1. Pd1 Pt1 Te2 (Pmmm): DFT (r2SCAN) electronic density of states near the Fermi level (within about 0.2 eV) 0.141 states/eV per atom
2. Au2 K1 P1 Se4 (I222), under an applied pressure of 6 GPa: SevenNet-l3i5 (machine-learned potential) (remark: doubtful: it relaxed to a cell whose proportions differ from the given one's by over 8%) lowest Γ-point phonon frequency excluding acoustic modes (imaginary reported as negative) -35.94 cm⁻¹
3. Ag1 Al1 Sc2 (P4/mmm): hybrid DFT (HSE06) formation enthalpy -0.40 eV per atom
4. Al1 C2 In1 Zr4 (P-6m2): r²SCAN+rVV10 formation enthalpy -0.83 eV per atom
5. Al2 As3 In1 (Pmn21): hybrid DFT (HSE06) calculated band gap 1.67 eV
6. Zr4SiGe7 (Cm): DFT (r2SCAN) formation enthalpy -0.63 eV per atom
7. Hf1 N2 Zn1 (I-42d), under biaxial strain of +2.4% in the (001) plane, other dimensions fixed: DFT (r2SCAN) calculated direct band gap 3.175 eV
8. chalcopyrite copper indium diselenide (I-42d), under an applied pressure of 2 GPa: PET-OMat-S (machine-learned potential) volume 24.5 Å^3/atom [expt.: CuInSe2 (I-42d) at ambient pressure: volume = 24.24 Å³/atom (diffraction)]
9. Cu1 Pd2 Sn1 (Fm-3m): DFT (PBEsol) electronic density of states near the Fermi level (within about 0.2 eV) 0.383 states/eV per atom, mean Fermi velocity ⟨v_F⟩ 9.153 10⁵ m/s
10. Al3 Ga1 In2 Sb6 (P31m): DFT (r2SCAN) (remark: doubtful) orientationally averaged electronic relative permittivity ε_r,∞ 11.79, directionally averaged long-wavelength refractive index 3.433
11. Ba2 Fe1 O6 Sc1 (Fm-3m): LC-ωPBE (remark: not the ground state) bulk modulus B 172 GPa
12. LaNiGe (P4/nmm): PET-OMat-S (machine-learned potential) formation enthalpy -0.69 eV per atom